r2SCAN+D4 predicts that CsBrF2 (space group #58) (at 2 GPa) has a calculated lowest direct bandgap of 4.022 eV.
SevenNet-l3i5 (machine-learned potential) predicts that Ca2PdPtN2 (space group #47) has a K_0 of 86 GPa.
PBEsol+DMFT gives Ti3NiN (space group Cmcm) a maximum dynamically screened moment of a d shell in the paramagnetic state of 0.126 μ_B, a highest instantaneous on-site magnetic moment of the d electrons of 1.591 μ_B and a m*/m_band of 1.227.
PET-OMat-S (machine-learned potential) gives TiN (space group Cm) an average volume per atom of 10.8 Å³/atom. Experiment gives TiN (Fm-3m) a volume of 9.51 Å³/atom (diffraction).
DFT (LDA) gives Zn2PSe4 (space group I-42m) a DOS within ~0.2 eV of E_F of 0.438 states/eV per atom.
PET-OMat-S (machine-learned potential) predicts that BaAuCd3 (space group #107) has a C44 of 18.29 GPa, a Poisson's ratio from the Hill-averaged bulk and shear moduli of 0.355, a longitudinal sound speed in the polycrystalline material of 2.775 km s⁻¹, a transverse wave speed c_T in a polycrystalline solid of 1.317 km s⁻¹ and a Debye temperature from elastic constants of 145.3 K.
DFT (PBEsol) predicts that ordered LiSrP0.5Sb0.5 (space group #187) has a formation energy from the elements of -0.95 eV/atom.
DFT (PBEsol) gives Eu2O2Se (space group P-3m1) (-2% uniaxial strain along [11-20]) a lowest zone-center optical phonon frequency (negative if imaginary) of 97.12 cm⁻¹.
hybrid DFT (HSE06) predicts that Y3AgAl3Si2 (space group #189) has a C44 of 81.74 GPa, a Poisson's ratio from the Hill-averaged bulk and shear moduli of 0.230, a longitudinal sound speed in the polycrystalline material of 5.949 km s⁻¹, a transverse wave speed c_T in a polycrystalline solid of 3.523 km s⁻¹ and a Debye temperature from elastic constants of 429.0 K.
PET-OMat-S (machine-learned potential) gives WCoAl5 (space group #123) a G_VRH of 65.59 GPa, a VRH Young's modulus of 169.5 GPa, a C11 of 199.4 GPa, a C12 of 97.69 GPa, a C13 of 99.06 GPa and a C33 of 236.9 GPa.
hybrid DFT (HSE06) predicts that BeInAlTe3Se (space group #1) has a calculated E_g of 1.68 eV.
WC gives ScAlN2 (space group P-4m2) (-2% biaxial strain in the (001) plane) a calculated lowest direct bandgap of 2.916 eV.